Computed values

At the EAM (force field) level, Fe₂Co₃Ni₃ (Pmmm, No. 47) shows a volume per atom of 11.2 Å³ per atom.
According to DFT (PBEsol), Sr₂H₂ClBr (P4mm, No. 99) (pressure: 4 GPa) has a volume per atom of 18.3 Å³ per atom.
According to DFT (PBEsol), In₃Na₅O₄ (C2/m, No. 12) has a volume per atom of 17.2 Å³ per atom.
At the DFT (PBE) level, In₁₂P₆As₃BiSb₂ (P1, No. 1) shows a volume per atom of 30.1 Å³ per atom.
At the r2SCAN+rVV10 level, Ge₂Ga₂Te₅ (P-3m1, No. 164) shows a volume per atom of 26.8 Å³ per atom.
At the PBEsol+D3 level, CdI2-type magnesium chloride shows a volume per atom of 21.6 Å³ per atom. As measured, MgCl2 (P-3m1) has a volume of 22.68 Å³/atom (diffraction).
At the PBE+D3(BJ) level, W2MoReSe8 (P3m1) (+2% uniaxial strain along [1-100]) shows a volume per atom of 19.9 Å³ per atom.
At the SevenNet-0 (machine-learned potential) level, Pd₃Au₂CuSn₂ (Pmm2, No. 25) shows a volume per atom of 17.1 Å³ per atom.
At the DFT (PBEsol) level, AgZn (Fd-3m, No. 227) shows a volume per atom of 15.4 Å³ per atom. In experiments on AgZn (Pm-3m), the volume is 15.72 Å³/atom (diffraction).
At the CHGNet 0.3.0 (machine-learned potential) level, Bi₂RuFeO₆ (R3, No. 146) (uniaxially strained by +0.8% along [0001]) shows a volume per atom of 13.1 Å³ per atom.
According to PBE+D3(BJ), NaBiS2 (R-3m) (-0.5% biaxial strain in the (0001) plane) has a volume per atom of 23.1 Å³ per atom.
According to DFT (PBE), ordered Al₁.₅In₀.₅O₃ (R3, No. 146) has a volume per atom of 9.7 Å³ per atom.